| Formula | Symmetry | observed | Theory | Result |
|---|---|---|---|---|
| tetragonal Sr₂LaMn₂O₇ | I4mm | - | r²SCAN+U | energy of formation -2.86 eV/atom |
| NiWO4 | C2/m | NiWO4 (P2/c): formation enthalpy = -1127 kJ/mol | r²SCAN+U | energy of formation -1.90 eV/atom |
| tetragonal ZrTi₂Zn | P4/mmm | - | DFT (r2SCAN) | resistivity times mean free path along worst axis 25.9 ×10⁻¹⁶ Ω m² |
| monoclinic CaCuAg | P2₁/c | - | DFT (r2SCAN) | volume 20.5 Å³/atom |
| monoclinic C₈H₈Cd₂N₁₆ | P2₁/c | - | r²SCAN+rVV10 | mean Bader charge (Cd) 1.31 e; mean Bader charge (C) 1.30 e; mean Bader charge (N) -0.95 e; mean Bader charge (H) 0.28 e |
| Cu2Ag5Au4 | P2/m | - | DFT (r2SCAN) | mean Bader charge (Cu) 0.29 e; mean Bader charge (Ag) 0.16 e; mean Bader charge (Au) -0.35 e |
| orthorhombic BaRhAl | Pnma | - | DFT (r2SCAN) | plasma frequency 3.37 eV; rms Fermi velocity 4.14 ×10⁵ m/s; resistivity times mean free path 20.2 ×10⁻¹⁶ Ω m²; lowest plasma frequency 3.19 eV; highest plasma frequency 3.65 eV; resistivity times mean free path along best axis 16.9 ×10⁻¹⁶ Ω m² |
| triclinic ordered SrHf₀.₇₅Zr₀.₂₅O₃ | P1̄ | - | DFT (r2SCAN) | distance to the next valence band 0.00 eV |
| Ce2Br3Cl2 | C2/m | - | hybrid DFT (HSE06) | sizes of the largest moments within atomic spheres (Ce) 1.23 μB |
| orthorhombic VPd₂Pt₅ | Pbam | - | DFT (r2SCAN) | states at the Fermi level 0.96 per eV per atom |
| TlBa2LaCu2O7 | Pmm2 | - | DFT (r2SCAN) | energy of formation -2.05 eV/atom |
| Cu6CrO8 | Fm-3m | - | r²SCAN+U | energy of formation -0.95 eV/atom |
| monoclinic Sb₃Se₄ | C2/m | - | r²SCAN+rVV10 | mean interband ε2 from 800 to 2500 nm 19 |
| monoclinic SrLaCuGaO₅ | Cm | - | r²SCAN+U | energy of formation -2.58 eV/atom |
| triclinic Ba₂GaF₈ | P1̄ | - | hybrid DFT (HSE06) | sizes of the largest moments within atomic spheres (F) 0.35 μB |
| tetragonal Sc₂Pd₉Bi | P4/mmm | - | DFT (r2SCAN) | absorption of a small sphere in water (400 to 700 nm) 10 μm²/μm³; absorption of a small sphere in water (700 to 1350 nm) 4.4 μm²/μm³ |